DFT results

- MoW2Nb (Pm), ε_[100] = +0.75%, uniaxial: DFT (r2SCAN) unit-cell parameter a 2.784 Å, unit-cell parameter b 4.500 Å, unit cell dimension c 5.298 Å, ρ 14.14 g/cm3, mean nearest-neighbour (NN) spacing 2.753 Å, shortest Mo nearest-neighbour distance 2.752 Å
- Zr3Si3N8 (R3): DFT-PBEsol unit-cell parameter a 9.186 Å, unit cell dimension c 6.701 Å, ρ 4.781 g/cm3, mean nearest-neighbour (NN) spacing 1.810 Å, shortest Zr nearest-neighbour distance 1.981 Å, longest Zr bond length in the first coordination shell 2.224 Å
- CuPt-ordered GaInSb2 (R3m), ε_[0001] = +1%, uniaxial: DFT-PBE unit-cell parameter a 4.536 Å, unit cell dimension c 22.54 Å, ρ 5.311 g/cm3, mean nearest-neighbour (NN) spacing 2.749 Å, shortest Sb nearest-neighbour distance 2.706 Å, longest Sb bond length in the first coordination shell 2.883 Å
- PbLa2S4 (I-42d), -1.6% equibiaxial strain in (110): DFT-PBEsol unit-cell parameter a 8.693 Å, unit cell dimension c 8.506 Å, ρ 6.341 g/cm3, mean nearest-neighbour (NN) spacing 2.873 Å, shortest La nearest-neighbour distance 2.850 Å, longest La bond length in the first coordination shell 3.193 Å
- Ti3Zr2N5 (C2/m), ε_[001] = +3%, uniaxial: DFT (r2SCAN) unit-cell parameter a 10.32 Å, unit-cell parameter b 3.081 Å, unit cell dimension c 7.849 Å, ρ 6.112 g/cm3, mean nearest-neighbour (NN) spacing 2.147 Å, shortest Ti nearest-neighbour distance 2.108 Å
- Sn2Ge5Si (Pm), ε_[100] = +4.5%, uniaxial: DFT-PBEsol unit-cell parameter a 7.501 Å, unit-cell parameter b 4.087 Å, unit cell dimension c 13.47 Å, ρ 5.054 g/cm3, mean nearest-neighbour (NN) spacing 2.510 Å, shortest Ge nearest-neighbour distance 2.461 Å
- TiHfCd2O6 (R3): DFT-PBEsol unit-cell parameter a 5.438 Å, unit cell dimension c 13.94 Å, ρ 7.635 g/cm3, mean nearest-neighbour (NN) spacing 2.021 Å, shortest Cd nearest-neighbour distance 2.202 Å, longest Cd bond length in the first coordination shell 2.493 Å
- NbTaO5 (Pm), ε_[100] = -2.25%, uniaxial: DFT-PBE unit-cell parameter a 3.779 Å, unit-cell parameter b 3.887 Å, unit cell dimension c 6.914 Å, ρ 6.004 g/cm3, mean nearest-neighbour (NN) spacing 1.932 Å, shortest O nearest-neighbour distance 1.880 Å
- NbSnTiS6 (P3m1): PBE+D3(BJ) unit-cell parameter a 3.459 Å, unit cell dimension c 17.06 Å, ρ 4.246 g/cm3, mean nearest-neighbour (NN) spacing 2.484 Å, shortest Sn nearest-neighbour distance 2.526 Å, longest Sn bond length in the first coordination shell 2.530 Å
- Sn3Ge4Si3 (Cm), -0.8% equibiaxial strain in (100): DFT-PBE unit-cell parameter a 13.88 Å, unit-cell parameter b 4.171 Å, unit cell dimension c 10.21 Å, ρ 4.692 g/cm3, mean nearest-neighbour (NN) spacing 2.514 Å, shortest Sn nearest-neighbour distance 2.590 Å
- rhombohedral AlBiO3 (R3c): DFT-PBEsol unit-cell parameter a 5.362 Å, unit cell dimension c 13.25 Å, ρ 8.575 g/cm3, mean nearest-neighbour (NN) spacing 1.974 Å [experiment: a = 5.375, c = 13.391 Å (powder), density = 8.201 g/cm³ (perovskite, from unit-cell volume)]
- Fe3Cr3C (Fd-3m): DFT-PBE unit-cell parameter a 10.51 Å
- SiO2 (silica) (C2/c), +0.8% equibiaxial strain in (010): DFT-PBE unit-cell parameter a 9.024 Å, unit-cell parameter b 5.015 Å, unit cell dimension c 9.050 Å, ρ 2.103 g/cm3, mean nearest-neighbour (NN) spacing 1.632 Å, shortest O nearest-neighbour distance 1.627 Å [experiment: unstrained SiO2 (amorphous, fused quartz glass): density = 2.2 g/cm³ (293 K)]
- BiSbSeTe2 (R3m): PBE+D3(BJ) unit-cell parameter a 4.243 Å, unit cell dimension c 29.56 Å, ρ 7.187 g/cm3, mean nearest-neighbour (NN) spacing 3.017 Å
- NiCo3Fe4 (Cmmm): DFT-PBE unit-cell parameter a 5.665 Å, unit-cell parameter b 11.27 Å, unit cell dimension c 2.880 Å, ρ 8.290 g/cm3, mean nearest-neighbour (NN) spacing 2.457 Å, shortest Ni nearest-neighbour distance 2.476 Å
- MgIn2HfO6 (P-3m1), +2.25% uniaxial strain along [11-20]: DFT (r2SCAN) unit-cell parameter a 3.479 Å, unit cell dimension c 11.99 Å, ρ 6.880 g/cm3, mean nearest-neighbour (NN) spacing 2.082 Å, shortest Mg nearest-neighbour distance 2.203 Å, longest Mg bond length in the first coordination shell 2.276 Å